Computed values

* ordered Si0.5Ge0.5 (F-43m, No. 216), on the lattice of SiSn: GFN1-xTB (tight binding) bulk modulus 61 GPa
* Pb2SbF (P4/mmm, No. 123): RPBE bulk modulus 41 GPa
* V2ZrHf2O10 (R3m, No. 160): PET-OMat-S (machine-learned potential) bulk modulus 246 GPa
* HgCdSSe (P3m1, No. 156): PET-OMat-S (machine-learned potential) bulk modulus 46 GPa
* GaSnCu6 (Pmm2, No. 25): PET-MAD-S 1.6 (machine-learned potential) bulk modulus 118 GPa
* WGeSi2O8 (Pmmm, No. 47): PET-OMat-S (machine-learned potential) bulk modulus 223 GPa
* TiW2AlCo8 (P3m1): SevenNet-l3i5 (machine-learned potential) bulk modulus 211 GPa
* Sc2InAl2N5 (R-3m): DFT (PBE) bulk modulus 202 GPa
* W2CsS6 (Fd-3m, No. 227): PET-OMAD-S (machine-learned potential) bulk modulus 59 GPa
* Zn2Hg2S3Se (P3m1, No. 156): DFT (PBEsol) bulk modulus 63 GPa
* beta-ZrSi (Cmcm): DFT (PBEsol) bulk modulus 152 GPa
* AlTi (P4/mmm, No. 123), on the lattice of MnAl: DFT-LDA bulk modulus 265 GPa; vs experimental value: unstrained AlTi (γ, P4/mmm): bulk modulus = 111 GPa
* InTl5Y2 (I4/mmm, No. 139): DFT (PBE) bulk modulus 48 GPa
* ordered AlAs0.5Sb0.5 (P4/mmm, No. 123): DFT (PBEsol) bulk modulus 76 GPa
* lonsdaleite (C) (P6_3/mmc, No. 194): AM05 bulk modulus 450 GPa; vs experimental value: C (diamond, Fd-3m): bulk modulus = 442 GPa (ultrasonic measurement)
* MgCaSi (P4/nmm, No. 129), on the lattice of BaMgSi: DFT (PBEsol) bulk modulus 22 GPa
* Sn2GeSiO8 (Pmmm): rigid-ion Morse (force field) bulk modulus 254 GPa
* GaBi3O6 (R3, No. 146): MACE-MPA-0+D3(BJ) (machine-learned potential) bulk modulus 91 GPa
* ordered InP0.2As0.8 (Cm, No. 8): PET-OMat-S+D3(BJ) (machine-learned potential) bulk modulus 56 GPa
* ordered Cd0.5Hg0.5Te (P-4m2, No. 115): DFT (PBE) bulk modulus 35 GPa
* AlB2-type NbB2: DFT (PBEsol) bulk modulus 303 GPa
* AlCoAg2 (P3m1, No. 156): PET-OMat-S (machine-learned potential) bulk modulus 104 GPa
* Hf (Fm-3m): PET-OMat-S (machine-learned potential) bulk modulus 89 GPa; vs experimental value: Hf (P63/mmc): bulk modulus = 109 GPa
* GaLiS2 (R-3m, No. 166): DFT (PBE) bulk modulus 57 GPa
* ordered In0.75Ga0.25P (Pmm2, No. 25): MACE-MPA-0 (machine-learned potential) bulk modulus 70 GPa
* 3C-SiC (F-43m): PBE+D3 bulk modulus 218 GPa; vs experimental value: bulk modulus = 224 GPa (β (cubic))
* rock-salt ZrN (Fm-3m): WC bulk modulus 266 GPa; vs experimental value: bulk modulus = 249 GPa (cubic rocksalt)
* ordered In0.5Ga0.5Bi (R-3m, No. 166): vdW-DF-cx bulk modulus 51 GPa
* AlCuIr (F-43m, No. 216): PET-OMat-S (machine-learned potential) bulk modulus 159 GPa
* GaSb (F-43m, No. 216), on the lattice of InSb: DFT (PBE) bulk modulus 14 GPa; vs experimental value: unstrained GaSb (zincblende, F-43m): bulk modulus = 57 GPa
* PbLiH3 (Pm-3m, No. 221), on the lattice of LiBaH3: DFT-LDA bulk modulus 29 GPa
* SiSb2O7 (P6_3/m, No. 176): DFT (PBE) bulk modulus 49 GPa